DFT results

1. Mg7S2Se2Te3 (space group R3m, no. 160): GGA-PBEsol calculated band-gap energy 1.38 eV
2. IrHf (space group P4/mmm, no. 123): HSE calculated band-gap energy 0.00 eV
3. IrTaGe (space group F-43m, no. 216): HISS calculated band-gap energy 1.93 eV; vs measured: band gap = 1.64 eV (cubic half-Heusler (LiAlSi-type), ceramic, 300 K, UV-vis diffuse reflectance)
4. CdMgSSe (space group R3m, no. 160), +1.5% axial strain in the [0001] direction: r2SCAN+D4 calculated band-gap energy 1.69 eV
5. BiSn2SbS5 (space group Cmc2_1, no. 36), lattice parameters set to Sn2BiSbSe5 values: MGGAC calculated band-gap energy 0.53 eV
6. Pt2TiS3Se3 (space group P3m1, no. 156), (0001)-plane biaxial strain: +1.6%, cell clamped out of plane: r2SCAN+D3(BJ) calculated band-gap energy 0.30 eV
7. Ti3SbO2 (space group P-3m1, no. 164), at 9 GPa: SOGGA11 calculated band-gap energy 0.00 eV
8. SrIn2O4 (space group C2/m): r2SCAN0 calculated band-gap energy 3.21 eV; vs measured: SrIn2O4 (tunnel structure, Pnma): band gap = 3.6 eV
9. NiGeSe2 (space group P4/nmm, no. 129): HSE calculated band-gap energy 0.00 eV
10. Sc6Mg2O (space group Fm-3m, no. 225), -3% equibiaxial strain in (110): HSE12s calculated band-gap energy 0.00 eV
11. Nb2TiPtS8 (space group P3m1, no. 156), at 4.5 GPa: GFN1-xTB (tight binding) calculated band-gap energy 0.00 eV
12. AgScSe2 (space group P-3m1, no. 164), (10-10)-plane biaxial strain: +2.25%, cell clamped out of plane: HSE calculated band-gap energy 1.68 eV
13. Ta4Nb5 (space group P-3m1): N12-SX calculated band-gap energy 0.00 eV
14. Ag2B2S3Se (space group P1), P1 order with 40% unlike pairs: GGA-PBEsol (remark: doubtful: a label or description may not fit the structure that was computed) calculated band-gap energy 1.70 eV
15. ScGe2SbTe5 (space group P3m1, no. 156): HSE calculated band-gap energy 0.65 eV
16. RuMo (space group Pm-3m, no. 221): HISS calculated band-gap energy 0.00 eV; vs measured: Mo0.5Ru0.5 (alloy): band gap = 0 eV (a metal, no gap)
17. SnIn2F6 (space group Fm-3m, no. 225): HSE06@PBE calculated band-gap energy 4.10 eV
18. HfMoNb (space group P3m1): sX-LDA calculated band-gap energy 0.00 eV
19. C9H10N2 (space group P2_1, no. 4): rVV10 calculated band-gap energy 3.73 eV
20. Sn2Co4LuLa3 (space group Amm2, no. 38): BEEF-vdW calculated band-gap energy 0.00 eV
21. TiScSrBaO6 (space group F-43m, no. 216): PBEsol+U calculated band-gap energy 0.00 eV
22. CuPt2Ta (space group P4/mmm, no. 123): M06-SX calculated band-gap energy 0.00 eV
23. Ni2HfSi2 (space group I4/mmm, no. 139): sX-LDA calculated band-gap energy 0.00 eV
24. YAgS2O8 (space group C2/m, no. 12): HSE calculated band-gap energy 5.38 eV
25. Mo2RuSi2 (space group C2/m, no. 12): r²SCAN calculated band-gap energy 0.00 eV
26. Pt5ScSb (space group P4/mmm, no. 123), at 1.5 GPa: LDA calculated band-gap energy 0.00 eV
27. Cu2BaSe2 (space group Pnma, no. 62), +1.2% equibiaxial strain in (001): evGW0@r2SCAN calculated band-gap energy 1.29 eV; vs measured: unstrained Cu2BaSe2 (Pnma): band gap = 1.63 eV (diffuse reflectance)
28. VCoSb (space group F-43m), spins up-up-down-down: GGA-PBEsol calculated band-gap energy 0.00 eV
29. Pt4RhV3 (space group Amm2, no. 38), at 12 GPa: GGA-PBEsol calculated band-gap energy 0.00 eV
30. CO2 (space group P4_2/mnm, no. 136): HSE06+D3 calculated band-gap energy 8.32 eV
31. cubic Na3SbSe4, at 1.5 GPa: TASK calculated band-gap energy 1.58 eV
32. Co4AgFe (space group Pmm2): HSE calculated band-gap energy 0.00 eV